1. MgCuPI (space group R3m, No. 160): LDA net magnetic moment μ 0.0 μB per atom
2. K$_{2}$NiO$_{2}$ (space group I4/mmm, No. 139): PBE maximum local spin moment 1.164 μ_B
3. WGeSi (space group I4mm, No. 107): LDA total DOS at the Fermi energy 0.117 states/eV per atom
4. 14H-SiC (space group P3m1), +1% biaxial strain in the (0001) plane: GFN1-xTB (tight binding) calculated band gap 2.1 eV; vs observed: unstrained SiC (4H polytype, P63mc): band gap 3.26 eV
5. Pb3Mg2S4Se (space group R3m): PBE density 6.096 g/cm³, average distance from each atom to its closest neighbor 2.815 Å, cell parameter a 4.043 Å, unit cell dimension c 50.66 Å, mean Mg-site bond distance (CN = 6) 2.727 Å
6. Cr$_{2}$Tl (space group I4/mmm, No. 139), (001)-plane biaxial strain: +3%: PET-MAD-S 1.6 (machine-learned potential) atomic volume 16 Å3/atom
7. CoNiSi$_{4}$ (space group C2/m, No. 12), -4.5% biaxial strain in (010), no Poisson relaxation: PBE density of electronic states g(E) within roughly 0.4 eV on either side of the Fermi level 0.171 states/eV per atom, mean biaxial stress (tension positive) -23.06 GPa
8. Ni4AgCuSn2 (space group R-3m), +2.25% uniaxial strain along [0001]: LDA density of electronic states g(E) within roughly 0.2 eV on either side of the Fermi level 0.519 states/eV per atom
9. α-GeTe (space group R3m): PET-OMat-S (machine-learned potential) (remark: doubtful: it includes the strain energy of another functional's geometry) formation energy -0.1 eV/atom; vs observed: formation enthalpy -0.169 eV/atom (298 K)
10. LuGe$_{2}$ (space group Cmmm, No. 65), (100)-plane biaxial strain: -1%: optB86b-vdW density of electronic states g(E) within roughly 0.2 eV on either side of the Fermi level 0.359 states/eV per atom
11. LaTlSSe (space group R3m, No. 160): r2SCAN hole conductivity effective mass (directional harmonic mean) 0.416 m₀
12. Nb$_{2}$AgCu (space group P4mm, No. 99): PBEsol formation energy 0.2 eV/atom
13. Ta$_{3}$Ga$_{2}$ (space group P4/mbm, No. 127), +2% biaxial strain in (110), no Poisson relaxation: PBE density of electronic states g(E) within roughly 0.2 eV on either side of the Fermi level 0.351 states/eV per atom, E(ε) − E(0) 16.51 meV/atom, mean biaxial stress (tension positive) 7.713 GPa
14. ordered SnS$_{0.5}$Te$_{0.5}$ (space group P4/mmm, No. 123), at 2 GPa: RPBE wavenumber of the lowest-lying optical phonon at the Brillouin zone centre (negative if imaginary) -113.6 cm⁻¹
15. tin(IV) oxide, isolated sheet: HSE06 electron affinity (EA) 5.2 eV
16. In$_{3}$GaAl$_{2}$N$_{6}$ (space group Cm, No. 8), +2.4% biaxial strain in (001), no Poisson relaxation: PBEsol average distance from each atom to its closest neighbor 2.009 Å, min. In–1NN distance 2.113 Å, maximum first-shell In–neighbour separation r$_{max}$ 2.231 Å
17. WMoSeTe3 (space group P3m1), +2.4% biaxial strain in the (0001) plane: r2SCAN+rVV10 calculated direct gap E$_{g}$,dir 0.500 eV
18. yttrium orthoniobate (space group P$\bar{4}$m2, No. 115), at 2 GPa: rVV10 (remark: doubtful) hole conductivity effective mass (directional harmonic mean) 1.377 m₀
19. Ba2ZrTiO6 (space group P4/mmm), started as Pmm2: MACE-MPA-0 (machine-learned potential) atomic volume 14 Å3/atom
20. PdPt$_{2}$NiSi$_{4}$ (space group Pm, No. 6), at 4 GPa: PET-MAD-S 1.6 (machine-learned potential) atomic volume 14 Å3/atom
21. La2Sn (space group P63/mmc): PET-OMat-S (machine-learned potential) C$_{44}$ 24.20 GPa
22. magnesium ditantalate (space group P4$_{2}$/mnm, No. 136), uniaxial strain ε = +0.8% along [001]: PBEsol average transverse strain -0.234 %
23. Li$_{2}$SbVO$_{6}$ (space group R$\bar{3}$, No. 148): PET-MAD-S 1.6 (machine-learned potential) Hill shear modulus 106.0 GPa, Young's modulus (Voigt–Reuss–Hill average) 261.5 GPa, C$_{11}$ 294.6 GPa, C$_{12}$ 61.88 GPa, C$_{13}$ 116.1 GPa, C$_{33}$ 300.5 GPa
24. cubic zirconium(III) nitride: r2SCAN+rVV10 atomic volume 12 Å3/atom; vs observed: volume 11.99 Å³/atom (diffraction)